* RbKTe (space group P4/nmm, no. 129): DFT (r2SCAN) energy of formation -1.20 eV/atom
* In4AsPSb2 (space group I-4, no. 82): PBEsol+D3(BJ) (remark: doubtful: it includes the strain energy of another functional's geometry) energy of formation -0.05 eV/atom
* AlB4P3As2 (space group R3m): DFT-LDA energy of formation -0.17 eV/atom
* V7Re (space group I4/mmm): hybrid DFT (HSE06) energy of formation -0.18 eV/atom
* PdAuAgIn2 (space group P3m1, no. 156): hybrid DFT (HSE06) energy of formation -0.28 eV/atom
* CoPd2In2 (space group P3m1, no. 156): PET-OMat-S (machine-learned potential) energy of formation -0.12 eV/atom
* Ca2Mg2Si3Ge3 (space group Pm, no. 6): OFR2 (remark: doubtful: it includes the strain energy of another functional's geometry) energy of formation -0.19 eV/atom
* RhPdZnGa (space group P4mm, no. 99): DFT (PBEsol) energy of formation -0.62 eV/atom
* B6AlP5As2 (space group R3m, no. 160): BEEF-vdW (remark: doubtful: it includes the strain energy of another functional's geometry) energy of formation -0.19 eV/atom
* Cu5InAl4 (space group P4/mmm, no. 123): DFT (PBEsol) energy of formation -0.10 eV/atom
* GaSe (space group Fm-3m): HSE06+D3(BJ) (remark: doubtful: it includes the strain energy of another functional's geometry) energy of formation -0.44 eV/atom; vs expt.: GaSe (P-6m2): formation enthalpy = -159 kJ/mol (298 K)
* LuSc2InN4 (space group P4/mmm, no. 123): hybrid DFT (HSE06) (remark: doubtful: it includes the strain energy of another functional's geometry) energy of formation -1.43 eV/atom
* Ba2Al7Sn (space group P-4m2, no. 115): optB88-vdW energy of formation -0.36 eV/atom
* MoWAu10 (space group C2/m, no. 12): hybrid DFT (HSE06) energy of formation 0.32 eV/atom
* Ti4Mo3Ir (space group Pmmm, no. 47): BEEF-vdW (remark: doubtful: it includes the strain energy of another functional's geometry) energy of formation -0.32 eV/atom
* NbAgCo3Ni (space group R3m, no. 160): DFT-LDA (remark: doubtful) energy of formation -0.09 eV/atom
* Ti2WB2 (space group P4/mbm): PET-MAD-S 1.6 (machine-learned potential) energy of formation -0.74 eV/atom
* TiRhP (space group F-43m): DFT (PBEsol) energy of formation -1.01 eV/atom
* Au2AgGa (space group R-3m, no. 166): DFT (PBEsol) energy of formation -0.07 eV/atom
* AuPt2 (space group C2/m, no. 12): hybrid DFT (HSE06) energy of formation 0.09 eV/atom
* V6PdSi (space group Pm-3): DFT-LDA energy of formation -0.32 eV/atom
* AgCu2AsS4 (space group Pmn21): MACE-MPA-0 (machine-learned potential) energy of formation -0.17 eV/atom
* Hf2Zr3NbN6 (space group P-6m2, no. 187): r2SCAN+rVV10 (remark: doubtful: it includes the strain energy of another functional's geometry) energy of formation -1.89 eV/atom
* Ti2W2CN (space group I-4m2, no. 119): DFT-LDA (remark: doubtful: it includes the strain energy of another functional's geometry) energy of formation -0.73 eV/atom
* RbBC (space group P63/mmc): WC energy of formation 0.40 eV/atom
* CaLa2Hg3 (space group P4/mmm, no. 123): DFT (r2SCAN) energy of formation -0.59 eV/atom
* NbTe (space group P-6m2, no. 187): RPA@r2SCAN energy of formation -0.27 eV/atom
* Sc2PbTiO6 (space group R3): DFT (r2SCAN) energy of formation -3.11 eV/atom
* AgSb3 (space group P4/mmm, no. 123): PET-OMat-S (machine-learned potential) energy of formation 0.23 eV/atom
* L10 NiPd: DFT (PBEsol) (remark: doubtful) energy of formation 0.08 eV/atom
* Fr4BiAsP4 (space group Fmm2, no. 42): hybrid DFT (HSE06) (remark: doubtful: it includes the strain energy of another functional's geometry) energy of formation -0.37 eV/atom
* CuAgB2O4 (space group C2, no. 5): RPA@r2SCAN energy of formation -1.65 eV/atom